When Ge4N7NaSn [P31c, #159] (NM calculation) is calculated with DFT-r2SCAN, the mean atomic volume is 12.2 Å³/atom. When AlCoO3 [R3c, #161] (NM calculation) is calculated with DFT-r2SCAN, the mass per unit volume is 5.24 g/cm³ and the E_coh is 5.67 eV atom⁻¹. When DyIn3O6 [Ia-3] is calculated with DFT-r2SCAN, the mean atomic volume is 13.6 Å³/atom. We ran DFT-r2SCAN on Rh2Zr [Pnma, #62] and found that its mean atomic volume is 16.1 Å³/atom. We ran DFT-HSE06 on Lu2O7S2Ti3 [P21/m, #11] and found that its theoretical band gap E_g is 1.87 eV. When Ag2In2TiTe4 [P42/mcm] is calculated with r2SCAN+rVV10, the mass per unit volume is 5.92 g/cm³ and the E_coh is 3.28 eV atom⁻¹. When BBiS3 [R-3, #148] is calculated with r2SCAN+rVV10, the shear modulus μ is 13 GPa and the E-modulus is 34 GPa. We ran r2SCAN+rVV10 on a (21-31)-oriented surface of Ge6Sn [R-3, #148] and found that its surface energy per unit area is 1.16 J m⁻². We ran DFT-r2SCAN on a neutral vacancy on the vanadium sublattice in βII-trilithium vanadate (V-rich chemical potentials) and found that its formation enthalpy is 13.79 eV. When NiHf(BO3)2 [R-3] is calculated with DFT-r2SCAN, the shear modulus μ is 87 GPa and the E-modulus is 225 GPa. We ran DFT-r2SCAN on the (103) surface of Ta2Si [I4/mcm] and found that its work function φ is 4.13 eV. We ran DFT-HSE06 on Ca10O26P6 [P-3, #147] and found that its theoretical E_g (direct) is 5.10 eV. Measurements on MgTi2O5 (Cmcm) find a band gap of 3.4 eV (pseudobrookite). When karrooite (MgTi2O5) [Cmcm] is calculated with r2SCAN+U, the theoretical band gap E_g is 3.44 eV. We ran r2SCAN+rVV10 on AgBrSeZn [Pca21, #29] and found that its formation energy from the elements is -0.59 eV atom⁻¹. When Na6Ba3Zr26N39 [R3] is calculated with DFT-r2SCAN, the mean atomic volume is 14.6 Å³/atom. When a (110)-oriented surface of As4Sb3Tc3 [Im-3m, #229] is calculated with r2SCAN+rVV10, the surface energy per unit area is 1.19 J m⁻². We ran DFT-r2SCAN on a (0001)-oriented surface of N3Sc4 [R-3m, #166] and found that its work function φ is 4.71 eV. We ran r2SCAN+rVV10 on a (110)-oriented surface of Ag5Bi4S5Se4 [I4/mmm, #139] and found that its surface energy per unit area is 0.47 J m⁻². When CsSc3Zr2N6 [P-3m1] is calculated with DFT-r2SCAN, the bulk elastic modulus is 163 GPa. When CaO10Si2Sr5 [P4cc, #103] is calculated with DFT-HSE06, the theoretical E_g (direct) is 5.28 eV, the mass per unit volume is 4.29 g/cm³ and the E_hull (compound itself excluded from the hull) is 28 meV/atom. We ran DFT-HSE06 on As2Be2Sr [I4/mmm, #139] and found that its theoretical E_g (direct) is 1.40 eV and its theoretical band gap with SOC is 1.14 eV. When ScZr5O6 [P-62m] is calculated with DFT-r2SCAN, the formation energy from the elements is -2.92 eV atom⁻¹. As measured, BaAg2GeS4 (I-42m) has a volume of 23.36 Å³/atom (diffraction). When BaAg2GeS4 [I-42m] is calculated with DFT-r2SCAN, the mean atomic volume is 23.7 Å³/atom. When O15Sn3Ta5 [Pc, #7] is calculated with DFT-r2SCAN, the net magnetic moment μ is 0.00 μB/atom. When O18TeTl6W2 [P321, #150] is calculated with r2SCAN+rVV10, the mean atomic volume is 13.2 Å³/atom. We ran r2SCAN+rVV10 on HfGe2F8 [C2/m] and found that its STH binding energy is 1.83 eV and its hole polaron level above the VBM is 4.01 eV. We ran DFT-r2SCAN on C2Ga2TaTi2 [P-3m1, #164] and found that its formation energy from the elements is -0.72 eV atom⁻¹. When a (21-30)-oriented surface of Si3Ti3V2 [P63/mcm, #193] is calculated with DFT-r2SCAN, the surface energy per unit area is 2.64 J m⁻². We ran DFT-r2SCAN on CaMgAlPN4 [I-4] and found that its r2SCAN-calculated ε_inf is 4.45. We ran DFT-r2SCAN on the (2-1-11) surface of AgHfTi2Se6 [P-31m] and found that its surface energy per unit area is 0.38 J m⁻². When CuGaO6SZn [Cc, #9] is calculated with DFT-HSE06, the theoretical E_g (direct) is 3.02 eV, the theoretical band gap with SOC is 3.01 eV, the mass per unit volume is 2.70 g/cm³ and the E_hull (compound itself excluded from the hull) is 86 meV/atom. We ran the study of doping limits (r2SCAN, against HSE06's band edges) on ordered Ge0.5Si0.5 [R-3m, #166] and found that its n-type doping limit below the conduction band minimum is -0.87 eV and its E_F − E_V at the p-type doping limit is -1.60 eV.